Simulation summary

Compound, Symmetry, Case, Theory, Remark, Result, observed
orthorhombic Zn₂NiIr₂OsTa₂, C222, P4̄m2-ordered, PBEsol, -, cell parameter a 5.844 Å; unit-cell parameter b 5.846 Å; c-axis length 6.702 Å; crystallographic density Dx 16.33 g/cm3; ⟨dNN⟩ 2.640 Å, -
monoclinic Ta₂AlLuO₈, P2, -, PBEsol, -, cell parameter a 4.745 Å; unit-cell parameter b 5.637 Å; c-axis length 5.059 Å; crystallographic density Dx 8.492 g/cm3; ⟨dNN⟩ 1.937 Å; conventional unit-cell parameter β 90.95 degrees, -
orthorhombic Sn₃PdRh₂La₂, Amm2, ε_biax = -1% in the (001) plane, r2SCAN, -, cell parameter a 4.490 Å; unit-cell parameter b 4.314 Å; c-axis length 19.33 Å; crystallographic density Dx 8.392 g/cm3; ⟨dNN⟩ 2.804 Å; shortest La nearest-neighbour distance 3.378 Å, -
Sb2STe2, Cm, -, r2SCAN+D3(BJ), -, cell parameter a 15.05 Å; unit-cell parameter b 4.098 Å; c-axis length 9.827 Å; crystallographic density Dx 5.843 g/cm3; ⟨dNN⟩ 2.710 Å; conventional unit-cell parameter β 95.35 degrees, -
C4H4GaI3N2, P-1, +1.6% biaxial strain in the (001) plane, r2SCAN+D3(BJ), -, cell parameter a 7.311 Å; unit-cell parameter b 9.514 Å; c-axis length 9.385 Å; crystallographic density Dx 3.164 g/cm3; ⟨dNN⟩ 1.496 Å; shortest H nearest-neighbour distance 1.082 Å, "C4H4GaI3N2 (P-1): a = 7.149, b = 9.399, c = 9.517 Å (single crystal, 123 K, single-crystal X-ray diffraction, on the paper's own axes)"
rhombohedral Hg₃CdS₂Te₂, R3m, uniaxial [11̄00] strain of -1%, r2SCAN, -, cell parameter a 4.396 Å; c-axis length 43.48 Å; crystallographic density Dx 7.022 g/cm3; ⟨dNN⟩ 2.657 Å; shortest Hg nearest-neighbour distance 2.546 Å; maximum first-shell Hg–neighbour separation r_max 2.843 Å, -
orthorhombic ZnPdLa, Pnma, uniaxial [001] strain of -2%, r2SCAN, -, cell parameter a 7.192 Å; unit-cell parameter b 4.506 Å; c-axis length 7.952 Å; crystallographic density Dx 8.008 g/cm3; ⟨dNN⟩ 2.776 Å; shortest Zn nearest-neighbour distance 2.688 Å, -
trigonal Ta₂Ba₃NaO₉, P3̄m1, -, r2SCAN, -, cell parameter a 5.881 Å; c-axis length 7.313 Å; crystallographic density Dx 7.133 g/cm3; ⟨dNN⟩ 2.174 Å, -
monoclinic Sc₄La₂As₂S, Cm, ε_biax = -0.8% in the (001) plane, r2SCAN, -, cell parameter a 12.33 Å; unit-cell parameter b 3.838 Å; c-axis length 9.134 Å; crystallographic density Dx 4.920 g/cm3; ⟨dNN⟩ 2.716 Å; shortest Sc nearest-neighbour distance 2.539 Å, -
C7H5P, Pc, +1% uniaxial strain along [010], HSE06+D3, -, cell parameter a 4.019 Å; unit-cell parameter b 5.826 Å; c-axis length 13.92 Å; crystallographic density Dx 1.229 g/cm3; ⟨dNN⟩ 1.164 Å; shortest P nearest-neighbour distance 1.715 Å, -
monoclinic HI₃, P2₁/m, under 3 GPa, HSE06+D3, -, cell parameter a 5.521 Å; unit-cell parameter b 4.092 Å; c-axis length 11.13 Å; crystallographic density Dx 5.160 g/cm3; ⟨dNN⟩ 2.143 Å; shortest I nearest-neighbour distance 1.624 Å, -
orthorhombic GaRe₅, Cmmm, -, PBEsol, -, cell parameter a 3.943 Å; unit-cell parameter b 11.18 Å; c-axis length 3.952 Å; crystallographic density Dx 19.08 g/cm3; ⟨dNN⟩ 2.672 Å, -
orthorhombic Mn₂ScB₆, Immm, NSP calculation, r2SCAN, -, cell parameter a 3.000 Å; unit-cell parameter b 6.160 Å; c-axis length 8.240 Å; crystallographic density Dx 4.791 g/cm3; ⟨dNN⟩ 1.875 Å, -
La2IrIn8, P4/mmm, +2% uniaxial strain along [110], r2SCAN, -, cell parameter a 4.765 Å; c-axis length 12.37 Å; crystallographic density Dx 8.214 g/cm3; ⟨dNN⟩ 3.082 Å; shortest In nearest-neighbour distance 2.794 Å; maximum first-shell In–neighbour separation r_max 3.413 Å, "unstrained La2IrIn8 (P4/mmm): a = 4.706, c = 12.312 Å (293 K, diffraction)"
orthorhombic PtCu, Pmma, -, PBEsol, -, cell parameter a 4.336 Å; unit-cell parameter b 2.759 Å; c-axis length 4.431 Å; crystallographic density Dx 16.20 g/cm3; ⟨dNN⟩ 2.589 Å, "PtCu (hongshiite, R-3m): density 15.63 g/cm³"
LiZnCl3, Cmc21, -, r2SCAN+D3(BJ), -, cell parameter a 3.658 Å; unit-cell parameter b 19.03 Å; c-axis length 6.077 Å; crystallographic density Dx 2.805 g/cm3; ⟨dNN⟩ 2.288 Å, -
AsOF, Cc, -, HSE06+D3, -, cell parameter a 4.622 Å; unit-cell parameter b 9.840 Å; c-axis length 4.591 Å; crystallographic density Dx 3.500 g/cm3; ⟨dNN⟩ 1.774 Å; conventional unit-cell parameter β 92.40 degrees, -
Ta2Al3, C2/m, -, r2SCAN, -, cell parameter a 9.377 Å; unit-cell parameter b 3.676 Å; c-axis length 6.466 Å; crystallographic density Dx 8.965 g/cm3; ⟨dNN⟩ 2.727 Å; conventional unit-cell parameter β 132.6 degrees, -
triclinic C₉H₈ClNO₃, P1̄, under 6 GPa, HSE06+D3, -, cell parameter a 6.125 Å; unit-cell parameter b 6.881 Å; c-axis length 10.30 Å; crystallographic density Dx 1.920 g/cm3; ⟨dNN⟩ 1.161 Å; shortest N nearest-neighbour distance 1.267 Å, "C9H8ClNO3 (P-1): a = 6.796, b = 7.386, c = 10.817 Å (single crystal, 120 K, single-crystal X-ray diffraction, on the paper's own axes)"
trigonal Ge₆SiC, P3m1, ε_biax = -2.4% in the (0001) plane, r2SCAN, -, cell parameter a 3.722 Å; c-axis length 12.65 Å; crystallographic density Dx 5.207 g/cm3; ⟨dNN⟩ 2.239 Å; shortest C nearest-neighbour distance 1.988 Å; maximum first-shell C–neighbour separation r_max 1.988 Å, -
hexagonal Sn₃AuPd₅, P6₃/mcm, under 7.5 GPa, r2SCAN, -, cell parameter a 7.846 Å; c-axis length 5.535 Å; crystallographic density Dx 12.21 g/cm3; ⟨dNN⟩ 2.653 Å; shortest Pd nearest-neighbour distance 2.598 Å; maximum first-shell Pd–neighbour separation r_max 3.072 Å, -
rhombohedral Al₂In₃P₃As₂, R3m, -, r2SCAN, -, cell parameter a 4.106 Å; c-axis length 50.46 Å; crystallographic density Dx 4.335 g/cm3; ⟨dNN⟩ 2.483 Å; shortest P nearest-neighbour distance 2.357 Å; maximum first-shell P–neighbour separation r_max 2.570 Å, -
L12 Pt₃Fe, Pm3̄m, -, PBEsol, not the ground state, cell parameter a 3.856 Å; crystallographic density Dx 18.56 g/cm3; ⟨dNN⟩ 2.727 Å; shortest Fe nearest-neighbour distance 2.727 Å; maximum first-shell Fe–neighbour separation r_max 2.727 Å, "a = 3.858 Å (AuCu3 I type (L1_2)), density 18.41 g/cm³ (isoferroplatinum, calculated from X-ray cell)"
monoclinic Hg₂Sn₄S₃Te₃, Pm, under 3 GPa, HSE06, -, cell parameter a 7.407 Å; unit-cell parameter b 4.293 Å; c-axis length 10.80 Å; crystallographic density Dx 6.721 g/cm3; ⟨dNN⟩ 2.679 Å; shortest Hg nearest-neighbour distance 2.473 Å, -
monoclinic Sn₃Si₃N₈, C2, uniaxial [001] strain of +1.5%, HSE06, -, cell parameter a 9.724 Å; unit-cell parameter b 6.987 Å; c-axis length 6.855 Å; crystallographic density Dx 5.447 g/cm3; ⟨dNN⟩ 1.797 Å; shortest Si nearest-neighbour distance 1.704 Å, -
PbZn2SeTe2, P3m1, at 2 GPa, r2SCAN, -, cell parameter a 4.228 Å; c-axis length 23.26 Å; crystallographic density Dx 6.199 g/cm3; ⟨dNN⟩ 2.637 Å; average nearest-neighbor distance at the 4-coordinate Zn site 2.570 Å, -
trigonal V₂Mo₂STe₇, P3m1, uniaxial [0001] strain of -0.5%, rev-vdW-DF2, -, cell parameter a 3.509 Å; c-axis length 27.10 Å; crystallographic density Dx 7.006 g/cm3; ⟨dNN⟩ 2.660 Å; shortest Mo nearest-neighbour distance 2.723 Å; maximum first-shell Mo–neighbour separation r_max 2.728 Å, -
tetragonal Cr₂Ta₃, I4/mmm, ε_biax = +2.4% in the (001) plane, r2SCAN, -, cell parameter a 3.188 Å; c-axis length 15.49 Å; crystallographic density Dx 13.64 g/cm3; ⟨dNN⟩ 2.684 Å; shortest Ta nearest-neighbour distance 2.674 Å; maximum first-shell Ta–neighbour separation r_max 3.245 Å, -
cubic RhRbCs₂O₆, Fm3̄m, -, r2SCAN, -, cell parameter a 9.151 Å; crystallographic density Dx 4.769 g/cm3; ⟨dNN⟩ 2.222 Å; shortest Rb nearest-neighbour distance 2.722 Å; maximum first-shell Rb–neighbour separation r_max 2.722 Å, -
tetragonal PuSe₂, P4/nmm, ε_biax = +0.5% in the (001) plane, PBEsol, -, cell parameter a 4.060 Å; c-axis length 8.038 Å; crystallographic density Dx 10.08 g/cm3; ⟨dNN⟩ 2.911 Å; shortest Se nearest-neighbour distance 2.871 Å; maximum first-shell Se–neighbour separation r_max 3.008 Å, -
BaSr4O5, C2/m, -, r2SCAN, -, cell parameter a 12.31 Å; unit-cell parameter b 3.703 Å; c-axis length 9.106 Å; crystallographic density Dx 5.222 g/cm3; ⟨dNN⟩ 2.560 Å; conventional unit-cell parameter β 119.6 degrees, -
orthorhombic Au₃Pd₄V, Fmmm, ε_biax = -2% in the (001) plane, r2SCAN, -, cell parameter a 5.574 Å; unit-cell parameter b 5.579 Å; c-axis length 16.09 Å; crystallographic density Dx 14.17 g/cm3; ⟨dNN⟩ 2.759 Å; shortest V nearest-neighbour distance 2.750 Å, -